{"compound": "PdPt", "space_group": "P4/mmm", "system": "on the lattice of NiPt", "method": "SevenNet-0 (machine-learned potential)", "shear modulus (Hill average) [GPa]": 91.69, "Young's modulus (Hill average) [GPa]": 258.6, "elastic constant C11 [GPa]": 610.7, "elastic constant C12 [GPa]": 357.5, "elastic constant C13 [GPa]": 471.7, "elastic constant C33 [GPa]": 502.4}
{"compound": "TiNiGe2Si2", "space_group": "C2", "system": "at 20 GPa", "method": "GGA-PBE", "density of states within about 0.2 eV of the Fermi level [states/eV per atom]": 0.536}
{"compound": "GeSi2C2", "space_group": "R3m", "method": "TPSS", "remark": "doubtful: it includes the strain energy of another functional's geometry", "formation energy [eV per atom]": 0.57}
{"compound": "Sr2CuCoO6", "space_group": "P4/mmm", "method": "PET-OMat-S (machine-learned potential)", "volume [Å³ per atom]": 11.6}
{"compound": "Ba2CaWO6", "space_group": "Fm-3m", "method": "HSE06@PBE", "calculated smallest direct gap [eV]": 4.670, "observed": "Ba2CaWO6 (I4/m): optical gap = 3.6 eV (at room temperature, from the onset of optical absorption)"}
{"compound": "3C-SiC", "space_group": "F-43m", "method": "RPBE", "mean electronic relative permittivity": 7.034, "long-wavelength refractive index (mean over directions)": 2.652, "birefringence (extraordinary less ordinary index)": 0.000, "observed": "electronic permittivity = 6.52, refractive index = 2.7104 (β, at 467 nm); SiC (hexagonal (synthetic moissanite), P63mc): size of the birefringence = 0.043 (single crystal, at 589 nm)"}
{"compound": "stannite CCdTS", "method": "GGA-PBEsol", "formation energy [eV per atom]": -0.44}
{"compound": "NaLiNb2O6", "space_group": "R3", "system": "+1.5% shear strain between [0001] and [1-100]", "method": "GGA-PBE", "hole mass (harmonic mean over directions) [m_e]": 3.053, "energy relative to the unstrained cell [meV/atom]": 0.250, "shear stress [GPa]": 0.453}
{"compound": "Cs4SnPCl3", "space_group": "P-6m2", "method": "PET-MAD-S 1.6 (machine-learned potential)", "formation energy [eV per atom]": -1.37}
{"compound": "GeSi2O6", "space_group": "C222", "system": "-2.4% biaxial strain in the (001) plane", "method": "GGA-PBE", "volume [Å³ per atom]": 14.5}
{"compound": "dichromium carbide", "space_group": "P-31m", "method": "GGA-PBE", "density [g/cm³]": 6.518, "mean distance to the nearest neighbour [Å]": 1.952, "lattice constant a [Å]": 4.844, "lattice constant c [Å]": 4.363, "mean distance from the Cr site to its 3 nearest neighbours [Å]": 1.953}
{"compound": "Sn3SiO8", "space_group": "C2/m", "system": "+0.5% biaxial strain in the (001) plane", "method": "PET-OMAD-S (machine-learned potential)", "energy relative to the unstrained cell [meV/atom]": 0.516, "mean in-plane stress, positive in tension [GPa]": 1.504}
{"compound": "AgIn", "space_group": "P4/mmm", "system": "+1.2% biaxial strain in the (001) plane", "method": "PET-OMat-S (machine-learned potential)", "volume [Å³ per atom]": 21.3}
{"compound": "wurtzite boron phosphide", "method": "HSE", "calculated smallest direct gap [eV]": 3.633, "observed": "BP (F-43m): smallest direct gap = 4.25 eV (film, photo- and electroreflectance)"}
{"compound": "BaNi2B2O7", "space_group": "Cmcm", "method": "PBE+U", "largest spin moment on one atom [μB]": 2.060}
{"compound": "ZrMoCN", "space_group": "R3m", "method": "PET-OMAD-S (machine-learned potential)", "volume [Å³ per atom]": 11.0}
{"compound": "Pt2GeSi", "space_group": "P21", "method": "GGA-PBEsol", "formation energy [eV per atom]": -0.46}
{"compound": "AgAuCd2Bi2", "space_group": "R3m", "system": "-0.5% biaxial strain in the (0001) plane", "method": "SevenNet-l3i5 (machine-learned potential)", "energy relative to the unstrained cell [meV/atom]": 0.130, "mean in-plane stress, positive in tension [GPa]": -0.162}
{"compound": "In3Al2BN6", "space_group": "Cm", "method": "SevenNet-0 (machine-learned potential)", "formation energy [eV per atom]": -0.38}
{"compound": "Ti2WNiSi4", "space_group": "Pm", "system": "-1.2% biaxial strain in the (001) plane", "method": "GGA-PBEsol", "longest distance from W to its first shell of neighbours [Å]": 3.227, "strain normal to the (001) plane [%]": 1.609}
{"compound": "FePtGa2", "space_group": "P4/mmm", "method": "GGA-PBE", "volume [Å³ per atom]": 13.7}
{"compound": "YReFe2Si2", "space_group": "Cmmm", "system": "on the lattice of YReRu2Si2", "method": "GGA-PBE", "remark": "doubtful", "magnetic moment [μB per atom]": 0.57}
{"compound": "Na5InSe2S2", "space_group": "P21", "system": "+1% uniaxial strain along [001], other dimensions held", "method": "PBE0@PBE", "calculated band gap [eV]": 3.34}
{"compound": "WPF", "space_group": "P-6m2", "method": "LDA", "remark": "doubtful: it includes the strain energy of another functional's geometry", "formation energy [eV per atom]": -0.52}
{"compound": "Y2FeAlO6", "space_group": "Fm-3m", "method": "GGA-PBE", "volume [Å³ per atom]": 10.3}
{"compound": "Mo2NbN3", "space_group": "P-6", "system": "on the lattice of Ta2NbN3", "method": "GGA-PBEsol", "calculated band gap [eV]": 0.00}
{"compound": "BaCuZrO4", "space_group": "I4mm", "system": "at 2 GPa", "method": "GGA-PBE", "volume [Å³ per atom]": 13.6}
{"compound": "W3TiS4Se4", "space_group": "P-6m2", "method": "PBE+D3(BJ)", "density of states within about 0.4 eV of the Fermi level [states/eV per atom]": 0.185}
{"compound": "antiperovskite Fe3AlC", "method": "GGA-PBE", "magnetic moment [μB per atom]": 0.62}
{"compound": "Al2NP", "space_group": "R3m", "method": "PET-OMat-S+D3(BJ) (machine-learned potential)", "elastic constant C44 [GPa]": 52.63}
{"compound": "vacancy-ordered double perovskite Cs2SnBr6", "space_group": "Fm-3m", "system": "on the lattice of Cs2SnCl6", "method": "r²SCAN", "remark": "without LO-TO splitting", "highest zone-center phonon [cm⁻¹]": 221, "observed": "unstrained Cs2SnBr6 (Fm-3m): highest zone-centre phonon = 222 cm⁻¹ (298 K, nu3 (t1u) mode)"}
{"compound": "V2FeAu", "space_group": "P4/mmm", "system": "at 16 GPa", "method": "GGA-PBEsol", "volume [Å³ per atom]": 12.5}